First-principles data

Bi2TaSbO8 (space group Immm) by DFT-r2SCAN (remark: doubtful: it includes the strain energy of another functional's geometry) => E_f -1.83 eV/atom
MgMnS3 (space group R-3), substitutional vanadium impurity at the Mn site, 1 in 6 by MACE-MPA-0 (machine-learned potential) => energy of substitution -0.70 eV
NaLiAl2S4 (space group P3m1), (11-20) surface plane, 9.6 Å film by HSE06@PBE => electron affinity χ 3.15 eV
In4NAs3 (space group R3m), (11-20) surface plane, 8.1 Å film by DFT-r2SCAN (remark: doubtful: it includes the strain energy of another functional's geometry) => surface energy 0.34 J m-2
AlB2-type CrB2 (space group P6/mmm), (11-20) surface plane, 4.4 Å film by DFT (LDA) => density of states within about 0.2 eV of the Fermi energy 0.570 states/eV per atom, spin polarisation near the Fermi level 16.23 %, maximum spin magnetic moment on a single atom 0.356 μB
monoclinic InSe (space group C2/m), sheet, 3 layers by PBE+D3(BJ) => electron affinity χ 4.13 eV; vs experiment: InSe (layered, R3m): electron affinity 4.45 eV (few layers)
Mo6IrCu (space group P4/mmm) by DFT-PBE => lattice constant a 3.936 Å, c lattice constant 7.822 Å
TiTaSi2 (space group R-3m) by DFT-PBE => lattice constant a 3.602 Å, c lattice constant 17.90 Å
D1a MoNi4, (001) surface plane, 5.3 Å film by DFT-PBEsol => density of states within about 0.2 eV of the Fermi energy 1.108 states/eV per atom
MgSn4GeO6 (space group Pmm2) by DFT-r2SCAN => theoretical energy gap 0.34 eV
InGaAlAs3 (space group P3m1) by DFT-PBE (remark: doubtful: the gap is so narrow that the bands may be inverted) => hole conductivity effective mass (directional harmonic mean) 0.073 m0
LiAg (space group R-3m) by DFT-PBE => lattice constant a 4.494 Å, c lattice constant 5.502 Å, D_calc 5.942 g/cm3, avg. NN distance rNN 2.751 Å, average distance from Li to its 8 nearest neighbors 2.752 Å; vs experiment: LiAg (CsCl type, Pm-3m): density 5.99 g/cm³
Na2Be2O3 (space group P21/c), (001) surface plane, 4.9 Å film by HSE06@PBE => theoretical Eg (direct) 4.598 eV
Mg8S7Se (space group P3m1), neutral V_Mg defect (site 4 of 8), 48-atom cell, from the pure elements by DFT-PBE => defect formation enthalpy ΔHf 6.05 eV
HfTi3O8 (space group I-42m) by rev-vdW-DF2+U => theoretical energy gap 2.88 eV
In2AlAs3 (space group I-4m2), (100) surface plane, 8.4 Å film by HSEsol => valence band maximum below the vacuum level 5.47 eV
Zn4TeSe2S (space group P-42m) by PET-OMAD-S (machine-learned potential) => V/N 22.9 A^3/atom
SnSi2CGe2 (space group Cm), (010) surface, 3.7 Å film by DFT-PBE => avg. NN distance rNN 2.070 Å, slab thickness between the outermost nuclei 3.132 Å, shortest nearest-neighbor distance 1.795 Å
NiSi3P4 (space group Fmm2), As_Si defect (site 2 of 2), under +0.75% of biaxial strain in the (110) plane, 1 in 12 by DFT-PBE (remark: doubtful: it includes the strain energy of another functional's geometry) => energy of substitution 1.66 eV
Na5CuSb2 (space group R-3m) by PBE+D3(BJ) (remark: doubtful: the gap is so narrow that the bands may be inverted) => CBM effective mass 0.45 m0
chalcopyrite CuInSe2 (space group I-42d), (110) surface plane, 8.2 Å film by DFT (LDA) => valence band maximum below the vacuum level 5.22 eV; vs experiment: CuInSe2 (I-42d): ionisation energy 5.65 eV (single crystal, (011) face, photoelectron spectroscopy)
InGaS2 (space group Pmn21), (100) surface plane, 7.5 Å film by WC => theoretical energy gap 1.37 eV
HgCd2S2Se (space group P3m1), Mn_Cd defect (next to 4 S), 1 in 8 by DFT (LDA) => maximum spin magnetic moment on a single atom 4.514 μB
L12-ordered Fe3Pt, (111) surface plane, 8.5 Å film by WC => spin polarisation near the Fermi level -49.76 %, maximum spin magnetic moment on a single atom 2.698 μB